When GaN (P63/mmc) is calculated with rev-vdW-DF2, the V/N is 15.8 Å³ per atom. Experiment gives GaN (P63mc) a volume of 11.52 Å³/atom (diffraction).
We ran GGA-PBEsol on MgAg (Cmcm) and found that its V/N is 18.3 Å³ per atom. Experimentally, MgAg (Pm-3m) has a volume of 17.64 Å³/atom (diffraction).
We ran GGA-PBE on tetragonal ordered Hf<sub>0.8</sub>Zr<sub>0.2</sub>N (I4/mmm, no. 139) and found that its mean density of states in a window of roughly ±0.2 eV centred on E<sub>F</sub> is 0.308 states/eV per atom.
When trigonal ordered Sn<sub>0.125</sub>Si<sub>0.875</sub> (P3m1, no. 156) is calculated with GGA-PBEsol, the V/N is 21.6 Å³ per atom.